Simulation summary

rhombohedral CdHgZn3S5(11-20) surface (R3m), slab thickness = 7.8 Å; SevenNet-0 (machine-learned potential); surface energy: 0.3 J/m2
hexagonal PaPt3(0001) surface (P63/mmc), slab thickness = 5.0 Å; r2SCAN+SOC; density of states within about 0.2 eV of the Fermi level: 0.474 states/eV per atom
CuAuSn (I4/mmm); PBEsol; volume: 18 Å³/atom
FeCoNi (P3m1); PBEsol; lattice constant a: 2.459 Å; lattice constant c: 6.103 Å; density: 9.014 g/cm³; mean distance to the nearest neighbour: 2.459 Å; mean distance from Ni to its 12 nearest neighbours: 2.465 Å
orthorhombic In2GaNAs2(100) surface (Imm2), slab thickness = 5.9 Å; PBE; surface energy: 0.4 J/m2
3C-silicon carbide(110) surface, H-capped slab of thickness 18.6 Å; rSCAN (remark: doubtful: it includes the strain energy of another functional's geometry); surface energy relative to the bulk and H2 molecules: -0.109 J/m²
tetragonal hafnium oxide (HfO2) (P42/nmc), (100) surface, slab thickness = 8.9 Å; PBEsol; ionization energy: 5.1 eV
PtCuAl3 (P3m1), neutral Al vacancy (next to 6 Al, 3 Cu and 2 Pt), under +2% of biaxial strain in the (0001) plane, 45-atom cell, from the pure elements; PBE (remark: doubtful); formation energy: 1.2 eV
orthorhombic SnGe2N4 (Imma), neutral Ge vacancy (6-fold site), supercell of 28 atoms; LDA; net spin moment of the cell: 0.000 μB; largest spin moment on one atom: 0.000 μB
B2PN (Cm); LDA (remark: doubtful: it includes the strain energy of another functional's geometry); formation energy: -0.6 eV/atom
spinel iron orthogermanate; PBEsol; volume: 10 Å³/atom; vs expt.: volume 10.63 Å³/atom (diffraction)
NiAs-type PtSb, neutral Pt vacancy, 32-atom supercell, Sb-rich conditions; PBE; formation energy: -0.2 eV
orthorhombic Si3Ge5 (Pmm2), neutral Si vacancy (next to 3 Ge and 1 Si), biaxial ε∥ = +0.75% in (100) ({110} in cubic indices), 32 atoms/cell; GFN1-xTB (tight binding); calculated gap between filled and empty levels: 0.000 eV
tetragonal AgBiCrMoO8 (I-4); PBEsol+U; hole mass (harmonic mean over directions): 4.913 m_e; energy of mixing from AgBiCr2O8 and AgBiMo2O8 in the I-4 structure: -1.419 meV/atom
orthorhombic Sc3InAlN5(010) surface (Imm2), slab thickness = 9.0 Å; PBE; electron affinity: 2.8 eV
trigonal AlBN2(11-20) surface (P3m1), slab thickness = 5.7 Å; HSE06; electron affinity: 2.4 eV
rhombohedral MgSnSSe(11-20) surface (R3m), slab thickness = 7.8 Å; vdW-DF2; electron affinity: 3.3 eV
monoclinic GaBAl4N6 (Cm); PBE; density: 3.759 g/cm³; mean distance to the nearest neighbour: 1.799 Å; lattice constant a: 11.17 Å; lattice constant b: 3.060 Å; lattice constant c: 7.296 Å; β of the conventional cell: 105.0 °
orthorhombic HfZr3CN3 (Amm2), neutral N-on-C antisite defect, 32-atom cell, chemical potentials of the pure elements; r2SCAN; formation energy: -1.4 eV
monoclinic Zr2SSe3 (Cm), 2D form, 1 layer thick; revTPSS; ionization energy: 5.8 eV
tetragonal ZrCuSiAs(100) surface (P4/nmm), slab thickness = 3.6 Å; PBEsol; work function: 4.8 eV
hexagonal MoRuN2(11-20) surface (P63/mmc), slab thickness = 7.1 Å; optB88-vdW; density of states within about 0.2 eV of the Fermi level: 0.578 states/eV per atom
orthorhombic FeCoB2(100) surface (Pmn21), slab thickness = 6.0 Å; PBE; density of states within about 0.2 eV of the Fermi level: 0.632 states/eV per atom; spin polarisation near the Fermi level: -44.65 %; largest spin moment on one atom: 1.902 μB
In2SbI (P63mc), sheet, 2 layers; HSE06@PBE (remark: doubtful); ionization energy: 4.7 eV